Simulation summary

When the neutral point defect Ti_Hf in orthorhombic Hf2O8TiZr (space group Cmmm) (periodic cell with 24 atoms) is calculated with LDA, the theoretical largest eigenvalue gap in the neighborhood of the Fermi level is 2.305 eV and the theoretical HOMO-LUMO gap is 2.305 eV. We ran revPBE on monoclinic SSeW (space group Cm) and found that its theoretical energy band gap is 0.91 eV. In the lab, SSeW (P3m1) shows an optical gap of 1.89 eV (film, 1 layer, 4 K, reflectance contrast and photoluminescence). When CoAuSi2 (space group Pmn21) is calculated with PBEsol, the unit cell dimension a is 3.477 angstrom, the b-axis length is 5.432 angstrom, the c-axis lattice parameter is 5.852 angstrom, the density is 9.378 g/cm^3, the mean nearest-neighbor separation is 2.330 angstrom and the separation of the closest pair of atoms is 2.297 angstrom. When orthorhombic AlNbO4 (space group Cmc2_1) is calculated with MACE-MPA-0 (machine-learned potential), the mean atomic volume is 12.5 Å3/atom. We ran PBE on the trigonal AlN2W(11-20) surface (space group P3m1) (film thickness 4.5 Å) and found that its work function Φ is 3.41 eV. When rhombohedral AlAsGaN (space group R3m) is calculated with MACE-MPA-0 (machine-learned potential), the mean atomic volume is 16.8 Å3/atom. We ran r2SCAN on the (100) surface of ZrSiS (space group P4/nmm) (8.8 Å film) and found that its mean nearest-neighbor separation is 2.567 angstrom, its distance between the top and bottom atomic planes of the slab is 7.282 angstrom and its separation of the closest pair of atoms is 2.465 angstrom. We ran PBE on the face-centered tetragonal In(101) surface (film thickness 13.8 Å) and found that its surface energy σ is 0.32 J/m2. Experimentally, In (I4/mmm) has a mean surface energy of 0.63 J/m² (generally measured just below the melting point).